With PET-OMAD-S (machine-learned potential), we obtain for VNbMo2 (P2/m) a bulk modulus B0 of 208 GPa.
With GFN1-xTB (tight binding), we obtain for Ga7P2As5 (R3m) a bulk modulus B0 of 60 GPa.
Calculations on Al5P4Bi (I-4) with revPBE+D3 yield a stiffness matrix element C13 of 57.95 GPa, a stiffness matrix element C33 of 114.0 GPa and a stiffness matrix element C44 of 57.18 GPa.
With MACE-MPA-0 (machine-learned potential), we obtain for LaGd3O6 (Pm) an enthalpy of formation of -3.58 eV per atom.
Calculations on HfTiC2 (C2/m) (+3.6% (100) biaxial strain, out-of-plane dimension fixed) with DFT-r2SCAN (remark: doubtful) yield a strain energy of 52.38 meV/atom.
Calculations on Cu2GaAlO4 (P-3m1) (-1% biaxial strain in the (0001) plane) with DFT-PBEsol yield a CBM effective mass of 0.54 m₀.
With GFN1-xTB (tight binding), we obtain for W3MoS8 (Imm2) (-4.5% uniaxial strain along [100]) a theoretical direct band gap of 1.700 eV. In the lab, Mo0.25W0.75S2 (alloy, P63/mmc) shows an optical gap of 1.9 eV (1 layer, reflectance contrast at room temperature).
Calculations on PtS (P4_2/mmc) ((001) plane strained biaxially by +2%) with DFT-r2SCAN yield a theoretical direct band gap of 0.871 eV. In experiments on unstrained PtS (P42/mmc), the optical gap is 0.8 eV (298 K).